Simulation summary

Formula; Space group; System; Functional; Remark; Result; observed
La2GaAlO6; C2/m; +1% biaxial strain in the (001) plane; DFT (LDA); doubtful; harmonic mean of the directional hole effective masses 1.512 mₑ; -
cubic calcium zirconate; -; -; optB88-vdW; -; atomic volume 14.0 Å³/atom; volume 12.99 Å³/atom (diffraction)
TaNb2TiCo8; P3m1; -; DFT-PBEsol; doubtful; atomic volume 12.1 Å³/atom; -
ordered BaZr0.5Ti0.5Se3; Pmm2; -; DFT-PBE; -; atomic volume 28.0 Å³/atom; -
Co3Pt2Pd; P4/mmm; -; SevenNet-l3i5 (machine-learned potential); -; "isotropic shear modulus μ (Hill approximation) 78.20 GPa; isotropic Young's modulus in the Voigt–Reuss–Hill (VRH) scheme 204.6 GPa; elastic constant C11 330.5 GPa; elastic constant C12 66.49 GPa; elastic constant C13 138.0 GPa; elastic constant C33 253.0 GPa"; -
Cd5Ge3H; I4/mcm; -; PBE+D3(BJ); -; atomic volume 19.8 Å³/atom; -
Zn2ScAl3O8; Cm; -; MACE-MPA-0 (machine-learned potential); -; bulk modulus B0 171 GPa; -
Pb3Cd3Sb2WO14; P321; -; DFT-PBE; -; atomic volume 18.0 Å³/atom; -
ordered W0.75Mo0.25O3; Pmm2; -4.5% equibiaxial strain in (001), other strain components zero; DFT-PBE; doubtful: the gap is so narrow that the bands may be inverted; average electron effective mass 0.24 mₑ; -
CoRu; P2/m; -; MACE-MPA-0 (machine-learned potential); -; formation energy from the elements 0.18 eV/atom; -
WReSe4; -; 2D form; DFT-PBE; -; average DOS within approximately ±0.2 eV of the Fermi level 0.368 states/eV per atom; -
B1 cesium fluoride; -; -; DFT (LDA); -; "isotropic shear modulus μ (Hill approximation) 12.10 GPa; isotropic Young's modulus in the Voigt–Reuss–Hill (VRH) scheme 32.45 GPa; elastic constant C11 68.47 GPa; elastic constant C12 16.91 GPa; elastic constant C44 6.89 GPa"; shear modulus 9.61 GPa (NaCl structure, polycrystal, 298 K, Voigt-Reuss-Hill average of single-crystal constants, from single-crystal elastic constants), Young's modulus 25.41 GPa (NaCl structure, polycrystal, 298 K, Voigt-Reuss-Hill average of single-crystal constants, from single-crystal elastic constants), C11 44.06 GPa (NaCl structure), C12 13.8 GPa (NaCl structure, single crystal, 298 K, adiabatic, ultrasonic), C44 7.58 GPa (rocksalt)
CoC2N2S2; -; 2D form, ε_biax = +3% in plane; DFT-PBE; -; vacuum work function 4.64 eV; -
ordered Mg0.25Cd0.5Zn0.25O; P3m1; -; SevenNet-0+D3(BJ) (machine-learned potential); -; formation energy from the elements -1.53 eV/atom; -
Zr3Sn3N8; R3; -; DFT-PBE; -; "theoretical density 5.542 g/cm³; average nearest-neighbor distance ⟨dNN⟩ 2.070 Å; a-axis length 10.77 Å; unit-cell edge length c 6.644 Å; average distance from the Sn site to its 4 nearest neighbors 2.080 Å"; -
Mg3CdZn2S6; P3m1; -; DFT-PBEsol; -; calculated minimum vertical band gap 1.990 eV; -
Ga2SeS; R3m; -; r2SCANh; -; calculated band gap 2.03 eV; -
Hf2Ge3O10; C2/m; -; HSE06@PBE; -; calculated minimum vertical band gap 3.161 eV; -
ordered Sn0.5Ge0.5S1.5Se0.5; P1; +3% equibiaxial strain in (001), other strain components zero; DFT-PBEsol; doubtful; harmonic mean of the directional hole effective masses 0.977 mₑ; -
Hg2O; Pn-3m; -; DFT (LDA); -; atomic volume 21.4 Å³/atom; -
manganese chromite (MnCr2O4); F-43m; under biaxial strain of +2% in the (001) plane; PBEsol+U; -; largest atomic spin magnetic moment 4.567 μB; -
Ba2PbSnO6; P4/mmm; under biaxial strain of -1.5% in the (001) plane; PET-OMAD-S (machine-learned potential); -; atomic volume 14.6 Å³/atom; -
NbWTe4; P-6m2; +2% [1-100] uniaxial strain; rev-vdW-DF2; -; "average DOS within approximately ±0.2 eV of the Fermi level 0.570 states/eV per atom; E_strain 3.045 meV atom⁻¹; uniaxial tensile stress (negative in compression) 1.985 GPa"; -
Mo2HfCN2; I4/mmm; -; SevenNet-l3i5 (machine-learned potential); -; lowest Γ-point phonon frequency excluding acoustic modes (imaginary reported as negative) -244.2 cm^-1; -
CuZnO2; P3m1; -; DFT-PBE; -; "theoretical density 5.521 g/cm³; average nearest-neighbor distance ⟨dNN⟩ 1.970 Å; a-axis length 3.237 Å; unit-cell edge length c 5.335 Å; average distance from the Cu site to its 4 nearest neighbors 1.987 Å"; -
Sn3P4; I-43d; at 20 GPa; DFT-PBEsol; -; average DOS within approximately ±0.4 eV of the Fermi level 0.526 states/eV per atom; -
alpha-V2O5; Pmmn; -; DFT (LDA); doubtful: it relaxed to a cell whose proportions differ from the given one's by over 8%; harmonic mean of the directional hole effective masses 1.774 mₑ; -
Pb2AsTaS6; C2/m; -; SevenNet-l3i5 (machine-learned potential); -; formation energy from the elements -0.48 eV/atom; -
SrZnOsO4; I4mm; -; optB86b-vdW; -; average DOS within approximately ±0.2 eV of the Fermi level 0.438 states/eV per atom; -
Se2MoO9; Cmmm; -; PET-OMat-S (machine-learned potential); -; "isotropic shear modulus μ (Hill approximation) 101.0 GPa; isotropic Young's modulus in the Voigt–Reuss–Hill (VRH) scheme 236.9 GPa; Hill-averaged Poisson ratio 0.172; longitudinal sound speed in the polycrystalline material 7.894 km s⁻¹; transverse sound velocity vt of the polycrystalline aggregate 4.966 km s⁻¹; Debye temperature from elastic constants 684.6 K"; -
PbSi2N4; I-42d; -; DFT (LDA); -; calculated band gap 0.81 eV; -
Heusler NbRu2Al; -; at 1.5 GPa; DFT-PBEsol; -; "a-axis length 6.111 Å; theoretical density 9.374 g/cm³; average nearest-neighbor distance ⟨dNN⟩ 2.646 Å; shortest Ru–neighbor distance in the first coordination shell 2.646 Å; largest Ru–ligand distance in the first coordination shell 2.646 Å; volume strain εV -0.584 %"; NbRu2Al (Fm-3m) at ambient pressure: a = 6.15 Å (295 K, powder X-ray diffraction)